Simulation summary

According to PET-MAD-S 1.6 (machine-learned potential), Rh₈Ge in I4/mmm has a wavenumber of the lowest-lying optical phonon at the Brillouin zone centre (negative if imaginary) of 105.2 1/cm.
According to PBEsol, BaAg₂AlSe₄ in I4̄2m has a ΔHf of -0.83 eV atom⁻¹.
At the HSE06+BSE level, Gd2S3-type Sc2O3 in Pnma shows a RI at 589 nm (incl. excitons) of 2.263. Experimentally, Sc2O3 (Ia-3) has a refractive index of 1.994 (at 589 nm).
According to LDA, ZnRhSi₂ in P4/nmm (+1.5% uniaxial strain parallel to [010]) has a volume per atom of 14.1 Å³/atom.
According to r2SCAN, B₅PAs₂Sb₂ in I4̄m2 has a ΔHf of 0.08 eV atom⁻¹.
At the r2SCAN level, Mo₂V₂C₃ in R3m (under an applied pressure of 12 GPa) shows a near-Fermi-level density of states (DOS, window half-width ≈ 0.2 eV) of 0.551 states/eV per atom.
According to PBEsol, AlAsO₄ in Cmcm has a volume per atom of 10.6 Å³/atom. Experiment gives AlAsO4 (P3121) a volume of 13.66 Å³/atom (diffraction).
According to rev-vdW-DF2, RePtS₂Se₂ in Pm has a ΔHf of -0.24 eV atom⁻¹.
At the rVV10 level, GaSb5Te9 in P3m1 shows a ΔHf of -0.12 eV atom⁻¹.
According to PBEsol, zinc-blende GaN in F4̄3m (-1.6% uniaxial strain parallel to [110]) has a conduction-band effective mass of 0.16 m_0. Experimentally, unstrained GaN (zincblende, F-43m) has an electron mass of 0.15 m_e (band edge).
At the LAK level, Mg₆Te₅Se in C2/m (uniaxial [010] strain of -3.6%, laterally clamped) shows a hole effective mass mh* harmonically averaged over directions of 0.375 m_0, a ΔE vs. the undeformed cell of 10.79 meV atom⁻¹ and an applied uniaxial stress (σ > 0 for tension) of -3.864 GPa.
According to r2SCAN, Ta₅W₃ in P4/mmm (-2.4% uniaxial strain parallel to [001]) has a volume per atom of 17.1 Å³/atom.
At the r2SCAN level, Lu₂Cr₂C₃ in C2/m (-0.8% isotropic strain within the (100) plane) (remark: doubtful: the average over energy may be far from the value at the Fermi level itself, and can even change the other way) shows a near-Fermi-level density of states (DOS, window half-width ≈ 0.2 eV) of 0.536 states/eV per atom.
At the r2SCAN level, Ba₃SrCu₄O₈ in Cm (+2% isotropic strain within the (010) plane) shows a direction-averaged in-plane stress σip (positive for tension) of 3.311 GPa.
At the GW (G0W0 from HSE06) level, Al₂SeSCl₂ in Pm (-1.2% uniaxial strain parallel to [010]) shows a theoretical lowest direct band-gap energy E_dir of 6.023 eV and a median ħω of optical transitions of 10.05 eV.
At the r2SCAN level, MgIrZn₂O₆ in R3 (under an applied pressure of 5 GPa) shows an a of 5.132 angstrom, a c lattice constant of 13.41 angstrom, a calculated density of 7.220 g/cm³ and a mean distance to the closest neighbouring atom of 1.944 angstrom.
At the PBEsol level, RuRhNi₂Cu₈ in I4/mmm shows a ΔHf of 0.11 eV atom⁻¹.
At the PET-OMAD-S+D3(BJ) (machine-learned potential) level, Sc₂Bi₂Sb₂S₉ in Cm shows a volume per atom of 22.1 Å³/atom.
At the r2SCAN level, Ti2Ta2Ru2Co3Ni3 in Cm shows a near-Fermi-level density of states (DOS, window half-width ≈ 0.4 eV) of 1.108 states/eV per atom.
According to MACE-MPA-0 (machine-learned potential), Pt2Ni3In4 in P3m1 has an elastic stiffness c44 of 36.84 GPa, a Hill-averaged Poisson ratio of 0.353, a polycrystalline longitudinal sound velocity of 3.705 km s⁻¹, a transverse elastic wave velocity in the polycrystal of 1.766 km s⁻¹ and an elastic-constant Debye temperature TD of 224.6 K.
According to HSE06, Pd₂AlSn in P2₁/c has a volume per atom of 17.3 Å³/atom.
At the r2SCAN level, TiMoCo6 in Fm-3m shows a ΔHf of 0.01 eV atom⁻¹.
At the r2SCAN level, Cd₂Mg₄S₃Se₃ in P3m1 shows a ΔHf of -1.29 eV atom⁻¹.
At the PBEsol level, Co₃P₂O₈ in P1̄ shows a G_Hill of 33.39 GPa, an E_VRH of 88.89 GPa, a maximum atom-resolved spin moment of 2.553 Bohr magnetons, a Hill-averaged Poisson ratio of 0.331, a polycrystalline longitudinal sound velocity of 5.594 km s⁻¹ and a transverse elastic wave velocity in the polycrystal of 2.812 km s⁻¹. In the lab, Co3P2O8 (P21/c) shows an ordered moment of 3.49 μB (single crystal, for Co, 4.2 K, single-crystal neutron diffraction).
According to PBEsol, La₂Ni₃ZnSb₄ in P4̄m2 has a ΔHf of -0.65 eV atom⁻¹.
At the HSE06 level, ScAgTe₂ in P3m1 shows a theoretical lowest direct band-gap energy E_dir of 1.828 eV, a G_Hill of 16.07 GPa, an E_VRH of 43.44 GPa, an elastic stiffness c11 of 71.97 GPa, an elastic stiffness c12 of 32.63 GPa and an elastic stiffness c13 of 37.94 GPa.
According to optB88-vdW, Ge₂Sn₂S₅Se₃ in P3m1 (under an applied pressure of 2 GPa) (remark: doubtful: the gap is so narrow that the bands may be crossed or inverted) has a theoretical electronic band gap of 0.11 eV.
According to PBEsol, CSi₅ in R32 (-1% isotropic strain within the (0001) plane) has a theoretical electronic band gap of 0.00 eV.
At the r2SCAN level, UWB₄ in Cmmm (ε_biax = +3% in the (001) plane, all other strains zero) shows a near-Fermi-level density of states (DOS, window half-width ≈ 0.4 eV) of 0.475 states/eV per atom and a spin polarization near the Fermi level of 31.90 %.
According to PBEsol, LuAgSSe in C2/m has a calculated density of 7.134 g/cm³, a mean distance to the closest neighbouring atom of 2.574 angstrom, an a of 14.98 angstrom, a b-axis length of 3.961 angstrom, a c lattice constant of 6.841 angstrom and a β angle of the conventional unit cell of 115.4 deg.
According to evGW0@PBEsol, K₅AuAs₂ in R3̄m has a theoretical electronic band gap of 1.70 eV.
At the GFN1-xTB (tight binding) level, wurtzite InN (+3% [112̄0]/[11̄00] shear strain) shows a ΔE vs. the undeformed cell of 1.505 meV atom⁻¹ and a shear stress of 0.923 GPa.